First-principles data

Lu3InC (space group No. 221) (+1.6% biaxial (110) strain at constant perpendicular cell length) was studied in DFT (r2SCAN), where its calculated energy band gap equals 0.0 eV.
HfTiSnS6 (space group R-3) (+2.25% uniaxial strain along [11-20], other dimensions held) was studied in rev-vdW-DF2, where its calculated energy band gap equals 0.2 eV.
Pt5Au (space group No. 189) was studied in optB88-vdW, where its calculated energy band gap equals 0.0 eV.
Tl2AsBi (space group No. 122) ((110) biaxial strain, ε = +2.4%) was studied in hybrid DFT (HSE06), where its calculated energy band gap equals 0.0 eV.
Within DFT (LDA), Ag2RuBr6 (space group No. 148) is found to have a calculated energy band gap of 0.0 eV.
Within WC, SrP (space group C2/m) is found to have a calculated energy band gap of 0.0 eV.
Within DFT (r2SCAN), YNi2Ge2 (space group No. 139) is found to have a calculated energy band gap of 0.0 eV.
Within DFT-PBEsol, V2Al5Fe (space group No. 115) (remark: not the ground state) is found to have a calculated energy band gap of 0.0 eV.
C7H4Br2O (space group No. 11) was studied in DFT (r2SCAN), where its calculated energy band gap equals 2.2 eV.
BeCu4S5 (space group No. 160) (+1% biaxial (11-20) strain at constant perpendicular cell length) was studied in PBEsol+DMFT, where its calculated energy band gap equals 0.0 eV.
Within r²SCAN+SOC, CuWS4 (space group No. 13) (at a pressure of 4 GPa) is found to have a calculated energy band gap of 0.0 eV.
In experiments on unstrained HfO2 (monoclinic, P21/c), the band gap is 5.7 eV. Within hybrid DFT (HSE06), cotunnite hafnium dioxide ((001) biaxial strain, ε = +3%) is found to have a calculated energy band gap of 5.0 eV.
Within DFT-PBEsol, Cu4P3Te4 (space group No. 2) is found to have a calculated energy band gap of 0.3 eV.
Li6Ba4TaNbN8 (space group No. 5) was studied in hybrid DFT (HSE06), where its calculated energy band gap equals 3.5 eV.
C4H5IN2O (space group P-1) was studied in HISS+SOC, where its calculated energy band gap equals 5.2 eV.
NiZnAs (space group No. 216) was studied in HSE12s, where its calculated energy band gap equals 0.0 eV.
In experiments on PtS2 (P-3m1), the band gap is 0.7 eV (powder, quoted from Hulliger). 1T-platinum(IV) sulfide was studied in BEEF-vdW (remark: doubtful: it relaxed to a cell whose proportions differ from the given one's by over 8%), where its calculated energy band gap equals 1.2 eV.
Within LC-ωPBE, Bi2TaAsO8 (space group No. 13) is found to have a calculated energy band gap of 9.7 eV.
NaFeP (space group P4/nmm) (at 3 GPa) was studied in DFT-PBEsol, where its calculated energy band gap equals 0.0 eV.
HfZrV2N4 (space group P3m1) was studied in mBEEF, where its calculated energy band gap equals 0.0 eV.
Within evGW0@r²SCAN, MgBeZn4S6 (space group No. 8) (uniaxial strain ε = +1% along [100]) is found to have a calculated energy band gap of 4.4 eV.
Ni3Si4 (space group No. 12) was studied in vdW-DF2, where its calculated energy band gap equals 0.0 eV.
Hf2Zr2S7Se (space group No. 156) (uniaxial strain ε = +1% along [0001]) was studied in DFT (LDA), where its calculated energy band gap equals 0.4 eV.
MnCo3Pd (space group No. 44) was studied in hybrid DFT (HSE06), where its calculated energy band gap equals 0.0 eV.